moly disulfide, 2D sheet, -2% uniaxial strain along the shortest lattice vector by DFT (PBE) → average nearest-neighbor distance 2.402 Å, height difference Δz between the highest and lowest atoms 3.142 Å, distance from sulfur to the closest atom in its first coordination shell 2.402 Å, maximum first-shell bond length around sulfur 2.420 Å, in-plane transverse strain 0.478 %
SnSi5Ge6 in Pm, +1.6% uniaxial strain along [100], other dimensions held by GFN1-xTB (tight binding) (remark: doubtful: the gap is so narrow that the bands may be inverted) → hole effective mass (harmonic mean over directions) 0.148 m₀
cubic magnesium selenide in F4̄3m, in the unit cell of MgS by DFT (PBE) → bulk modulus K 81 GPa [experiment: MgSe (Fm-3m): bulk modulus 62.8 GPa (powder, energy-dispersive X-ray diffraction under pressure)]
cubic Ge₃Sn in Fm3̄m by LAK → average DOS within approximately ±0.2 eV of the Fermi level 0.523 states/eV per atom, average electron speed at the Fermi level 12.48 10⁵ m/s